At the r2SCAN+rVV10 level, PdN₂O₆ in P2₁/c (remark: doubtful) shows a lattice constant a of 4.612 Å.

At the r²SCAN level, the Nb(Hf) defect (site 2 of 3) in a sheet of ordered Hf₀.₇₅Ti₀.₂₅SSe (1 in 9) shows a lattice constant a of 3.645 Å, a lattice constant b of 12.59 Å, a height between the outermost atoms of 3.320 Å, a mean distance from the doped site to its 6 nearest neighbours of 2.596 Å and a change in area per atom of -1.112 %.

According to r²SCAN, the Ge(Si) defect (next to 1 Mo, 5 Si and 4 W) in HfW₂MoSi₈ in Fmmm (1 in 16) has a lattice constant a of 6.489 Å, a lattice constant b of 6.493 Å, a lattice constant c of 16.03 Å, a mean distance from the doped site to its 10 nearest neighbours of 2.674 Å and a change in volume per atom of 0.763 %.

At the r²SCAN level, the Cr(Nb) defect (6-fold site) in Nb₃Si₂ in P4/mbm (1 in 18) shows a lattice constant a of 6.729 Å, a lattice constant c of 3.487 Å, a mean distance from the doped site to its 6 nearest neighbours of 2.577 Å and a change in volume per atom of -0.570 %.

According to r2SCAN+D3(BJ), the Sn(Bi) defect in Pt₂BiSe₃ in R3̄m (1 in 4) has a lattice constant a of 7.426 Å, a lattice constant c of 17.09 Å, a mean distance from the doped site to its 3 nearest neighbours of 2.769 Å and a change in volume per atom of -0.884 %.

At the GGA-PBEsol level, the Ca(Gd) defect in Heusler GdPd₂In (1 in 8) shows a lattice constant a of 6.725 Å, a mean distance from the doped site to its 8 nearest neighbours of 2.946 Å and a change in volume per atom of -0.201 %.

At the r²SCAN level, the Ni(Ti) defect in orthorhombic lanthanum titanium trioxide in Pnma (1 in 8) shows a lattice constant a of 5.595 Å, a lattice constant b of 7.892 Å, a lattice constant c of 5.589 Å, a mean distance from the doped site to its 6 nearest neighbours of 2.072 Å and a change in volume per atom of 0.465 %.

At the r²SCAN level, the Li(Zn) defect in Ti₂Ir₂Co₂ZnIn in P4̄m2 (1 in 4) shows a lattice constant a of 4.300 Å, a lattice constant c of 6.121 Å, a mean distance from the doped site to its 8 nearest neighbours of 2.582 Å and a change in volume per atom of -0.491 %.

At the r2SCAN+D3(BJ) level, the P(S) defect (site 2 of 2) in Zr₃S₂Se₄ in P3m1 (12.5% P) shows a lattice constant a of 3.750 Å, a lattice constant c of 18.01 Å, a mean distance from the doped site to its 3 nearest neighbours of 2.563 Å and a change in volume per atom of -0.879 %.

According to r²SCAN, Cl substituting for S in Cu3AsS4 in P-43m (1 in 16) has a lattice constant a of 5.279 Å, a mean distance from the doped site to its 4 nearest neighbours of 2.540 Å and a change in volume per atom of 1.254 %.

According to r²SCAN, ZrPd₂Zn₂ in P4/mbm has a lattice constant a of 7.405 Å, a lattice constant c of 2.862 Å, a density of 9.203 g/cm³, a mean distance to the nearest neighbour of 2.587 Å and a shortest distance between two atoms of 2.481 Å.

At the HSE level, CdBiS₂Cl in C2/m shows a lattice constant a of 12.96 Å, a lattice constant b of 3.978 Å, a lattice constant c of 9.527 Å, a density of 5.694 g/cm³, a mean distance to the nearest neighbour of 2.618 Å and a β of the conventional cell of 90.13 °.

According to r²SCAN, the Ti(Zr) defect (site 1 of 2) in Zr₃Ta₄C₇ in C2/m (1 in 9) has a lattice constant a of 5.567 Å, a lattice constant b of 3.214 Å, a lattice constant c of 18.48 Å, a mean distance from the doped site to its 6 nearest neighbours of 2.264 Å and a change in volume per atom of -0.982 %.

At the HSE level, InCdBr₃ in Pnma shows a lattice constant a of 9.905 Å, a lattice constant b of 4.151 Å and a lattice constant c of 15.71 Å. In experiments on InCdBr3 (Pnma), a = 9.447, b = 4.105 Å (on the paper's own axes).

According to GGA-PBEsol, V substituting for Ti (next to 8 Ir) in Ti5MnIr6 in Immm (1 in 10) has a lattice constant a of 4.063 Å, a lattice constant b of 6.969 Å, a lattice constant c of 12.05 Å, a mean distance from the doped site to its 8 nearest neighbours of 2.544 Å and a change in volume per atom of -0.619 %.

According to HSE, BaTiS₄ in C2/c has a lattice constant a of 7.026 Å, a lattice constant b of 16.83 Å, a lattice constant c of 5.682 Å, a density of 3.112 g/cm³, a mean distance to the nearest neighbour of 2.319 Å and a β of the conventional cell of 95.43 °.

According to r²SCAN, the Zr(Ta) defect (site 2 of 2) in HfTa₂NbC₄ in Pmm2 (1 in 8) has a lattice constant a of 3.194 Å, a lattice constant b of 4.520 Å, a lattice constant c of 6.406 Å, a mean distance from the doped site to its 6 nearest neighbours of 2.294 Å and a change in volume per atom of 0.945 %.

At the r²SCAN level, Zr2ZnN in R-3m shows a lattice constant a of 3.278 Å, a lattice constant c of 20.73 Å, a density of 6.762 g/cm³, a mean distance to the nearest neighbour of 2.428 Å and a shortest distance between two atoms of 2.270 Å.

At the r²SCAN level, the Bi(Sn) defect in GeSi₅C₅Sn in Pm (1 in 4) shows a lattice constant a of 5.815 Å, a lattice constant b of 3.279 Å, a lattice constant c of 8.022 Å, a mean distance from the doped site to its 4 nearest neighbours of 2.292 Å and a change in volume per atom of 0.673 %.

According to r²SCAN, the Cr(Mn) defect in tetragonal potassium manganese fluoride in I4/mcm (1 in 8) has a lattice constant a of 5.831 Å, a lattice constant c of 8.500 Å, a mean distance from the doped site to its 6 nearest neighbours of 2.089 Å and a change in volume per atom of -0.186 %.

According to r²SCAN, the H(O) defect (site 1 of 3) in Bi₂SO₆ in C2/c (4.17% H) has a lattice constant a of 14.49 Å, a lattice constant b of 4.232 Å, a lattice constant c of 8.180 Å, a mean distance from the doped site to its nearest neighbour of 1.354 Å and a change in volume per atom of 2.228 %.

According to r²SCAN, Bi substituting for As in Sc4AsSb3 in Cmmm (1 in 4) has a lattice constant a of 8.233 Å, a lattice constant b of 11.64 Å, a lattice constant c of 4.106 Å, a mean distance from the doped site to its 6 nearest neighbours of 2.970 Å and a change in volume per atom of 1.744 %.

At the r²SCAN level, Li₂NiO₆I in R3 shows a lattice constant a of 4.998 Å and a lattice constant c of 13.14 Å.

At the HSE level, SrPtTeO₆ in P312 shows a lattice constant a of 5.210 Å and a lattice constant c of 5.414 Å.